Computed values

Ba2CaB6O12 in R-3 was studied in r2SCAN+rVV10, where its magnetic moment equals 0.00 μ_B/atom.
Within DFT-r2SCAN, InAl2N3 in Cmc21 is found to have a shear modulus of elasticity of 102 GPa and an elastic modulus of 258 GPa.
Within DFT-r2SCAN, Ti3C2N in P-3m1 is found to have a bulk modulus B_0 of 275 GPa.
Within DFT-r2SCAN, beta-divanadium hydride in C2/m (remark: the crystal is unstable) is found to have a H2 release energy of 1.08 eV per molecule.
Within r2SCAN+U, Ag2Mn2Fe(PO4)3 in C2 is found to have a shear modulus of elasticity of 44 GPa and an elastic modulus of 117 GPa.
Within DFT-HSE06, InV2O6 in Cm is found to have a mean atomic volume of 13.9 Å3/atom.
ZrTiTe3 in P21/m was studied in DFT-r2SCAN (remark: the magnetic order is undecided), where its largest atomic magnetic moment equals 0.84 μB, its net magnetization equals 0.00 T, its magnitude of the spin polarisation of the Fermi-level density of states equals 0.00 % and its energy of the lowest non-ferromagnetic order relative to the ferromagnetic state equals -5 meV per magnetic atom.
Within DFT-PBEsol, ZrSi2O6 in C2/c (compare: mixture) is found to have a volume V from the PBE functional revised for solids (PBEsol) of 12.89 Å3/atom and an E_f (PBEsol) of -3.043 eV atom⁻¹.
MoTeSe in P-3m1 (light: 520, lifetime: 1, gap: G0W0, bands: semilocal) was studied in G0W0@r2SCAN, with r2SCAN's spin-orbit correction, where its computed band-gap energy (E_g) in the PV cell equals 0.86 eV.
nickel tantalate in P42/mnm was studied in DFT-r2SCAN, where its mean atomic volume equals 11.3 Å3/atom. Experimentally, it has a volume of 11.33 Å³/atom (diffraction).
Within r2SCAN+DMFT at 600 K, Ba4Mo3O10 in I4/mmm is found to have a magnetic-ion character at the poorer band edge in DMFT, set to 0 if gapless or if a wide band determines the gap of 0.00 %.
Within G0W0 with the Bethe-Salpeter equation (from r2SCAN), Ba3Hf2O7 in I4/mmm is found to have a computed E_g^opt (G0W0+BSE) of 5.19 eV, an energy of the lowest-lying direct excitonic state at the G₀W₀+BSE level of 5.29 eV and a computed binding energy of the exciton associated with the optical gap of 0.52 eV.
La4Os6O19 in I23 was studied in DFT-PBEsol, where its enthalpy of formation equals -1.96 eV atom⁻¹.
ZnMoO4 in P2/c was studied in DFT-HSE06, where its computed bandgap energy equals 3.56 eV. In experiments on it, the optical gap is 3.17 eV (at an unstated temperature, by optical absorption, on a powder of microcrystals).
Within r2SCAN+DMFT at 600 K with a fixed double counting, Gd2Fe2CP2 in C2/m is found to have a magnetic-ion character at the poorer band edge in DMFT, set to 0 if gapless or if a wide band determines the gap of 0.00 % and an average long-lived magnetic moment of the Fe atoms from DMFT of 0.20 μB.
Within DFT-r2SCAN, LaNi in Cmcm is found to have a theoretical density of 7.20 g/cm³, an energy relative to the most stable decomposition products of -18 meV/atom and a total DOS at the Fermi energy of 0.78 per eV per atom.
Pd2SnGe in Pbcm was studied in DFT-r2SCAN, where its computed bandgap energy equals 0.00 eV.
BaCaMgP2 in P3m1 was studied in DFT-HSE06, where its computed bandgap energy equals 2.10 eV.
Within revTPSS, NaRhPb2 in Cmcm is found to have a magnetic moment of 0.00 μ_B/atom.
Cs2Ca2TeO6 in R-3 was studied in DFT-r2SCAN, where its shear modulus of elasticity equals 29 GPa and its elastic modulus equals 75 GPa.
Within r2SCAN+U, Zn2Fe3CrO8 in R-3m is found to have a magnetic moment of 0.86 μ_B/atom.
Cd2Si2AsP3 in C2 was studied in HSE06, with r2SCAN's spin-orbit correction, where its computed band-gap energy (E_g) in the PV cell equals 1.90 eV.
Within DFT-r2SCAN, Cs3Mg2H7 in P21/m is found to have an enthalpy of formation of -0.34 eV atom⁻¹.
AgAlSnTe4 in I-4 was studied in r2SCAN+rVV10, where its theoretical density equals 5.47 g/cm³, its energy relative to the most stable decomposition products equals 9 meV/atom and its E_coh equals 3.19 eV atom⁻¹.
Mg5P8 in C2/m was studied in DFT-r2SCAN, where its magnetic moment equals 0.00 μ_B/atom.
Rh4In3Al in P4/mmm was studied in DFT-r2SCAN, where its theoretical density equals 10.39 g/cm³, its energy relative to the most stable decomposition products equals 16 meV/atom, its E_coh equals 4.73 eV atom⁻¹ and its total DOS at the Fermi energy equals 0.28 per eV per atom.
Within r2SCAN+DMFT at 300 K with a fixed double counting, paramagnetic, Fe4Ni in I4/m (double counting: fixed, bands: r2scan, kelvin: 300) is found to have a DMFT-calculated electronic gap of the paramagnet of 0.0 eV, a maximum single-axis long-lived local moment of the paramagnetic phase from DMFT of 1.85 μB and a largest instantaneous local magnetic moment along one axis from DMFT of 2.41 μB.
Zr2TiN in Immm was studied in DFT-r2SCAN, where its electrical resistivity at 300 K equals 35.2 μΩ·cm.
chromous sulfide in P63/mmc was studied in DFT-r2SCAN, where its shear modulus of elasticity equals 26 GPa and its elastic modulus equals 71 GPa.
ZnBeGe2N4 in I-4 was studied in DFT-r2SCAN, where its shear modulus of elasticity equals 124 GPa and its elastic modulus equals 308 GPa.
The (10-2) face of Na2AgF4 in P21/c was studied in DFT-r2SCAN, where its ionization potential (IP) equals 6.25 eV.
Within DFT-r2SCAN, the (100) face of Ti5Sn in Cmmm is found to have a surface energy per unit area of 1.76 J/m2.